## SrGaSiH [P3m1]
PBEsol results
V/N: 18.0 Å3/atom
experiment: volume = 19.00 Å³/atom (diffraction)

## L12 Ni₃Ge, at 4 GPa
PBEsol results
V/N: 10.8 Å3/atom

## fcc Ir [Fm-3m], +1.5% biaxial strain in the (001) plane
optB86b-vdW results
V/N: 14.6 Å3/atom
experiment: unstrained Ir (Fm-3m): volume = 14.15 Å³/atom (diffraction)

## Al3P2Sb [I-4m2], -0.8% biaxial strain in the (001) plane
PET-OMat-S+D3(BJ) (machine-learned potential) results
V/N: 22.7 Å3/atom

## Pd, +1.2% uniaxial strain along [001]
r2SCAN results
V/N: 14.9 Å3/atom
experiment: unstrained Pd (Fm-3m): volume = 14.71 Å³/atom (diffraction)

## RuIr [P3̄m1]
SevenNet-0 (machine-learned potential) results
V/N: 14.2 Å3/atom

## LiPd₂Si [Fm3̄m]
LDA results
V/N: 12.3 Å3/atom

## ordered Ga₀.₅Al₀.₅N [P4/mmm]
PBEsol results
V/N: 8.9 Å3/atom